Calculated properties

Crystal & Space group & System & Method & Remark & Result & measured \\
\hline
ordered In2S1.5Se1.5 & R32, rhombohedral & under biaxial strain of -3.6% in the (10-10) plane & GGA-PBE & without LO-TO splitting & top zone-centre optical mode 290 cm-1 & - \\
ordered In0.5Al0.5N & P3m1, trigonal & - & GGA-PBE & - & computed minimum direct band gap 0.875 eV & In0.5Al0.5N (alloy, wurtzite, P63mc): optical gap = 2.56 eV (film, sputtered on sapphire, degenerate n-type 10^20-10^21 cm-3, Burstein-Moss shifted) \\
Pb5Ge11 & P3m1, trigonal & - & GGA-PBEsol & - & formation enthalpy 0.26 eV per atom & - \\
CoNb2O6 & P4_2/mnm, tetragonal & - & GGA-PBE & - & atomic volume 11.7 Å3/atom & CoNb2O6 (Pbcn): volume = 11.32 Å³/atom (diffraction) \\
anatase TiO2 & - & at 12 gigapascals & GGA-PBEsol & - & volume strain εV -6.113 % & - \\
alpha-CsPbBr3 & - & +2% strain along [110], no Poisson relaxation & CHGNet 0.3.0 (machine-learned potential) & without LO-TO splitting & top zone-centre optical mode 93 cm-1 & - \\
CdI2 & - & 2D sheet & HSE06@PBE & - & computed bandgap 3.37 eV & - \\
ordered CsCl0.5Br0.5 & P4/mmm, tetragonal & under biaxial strain of +2.4% in the (001) plane & HSE & - & computed minimum direct band gap 5.790 eV & - \\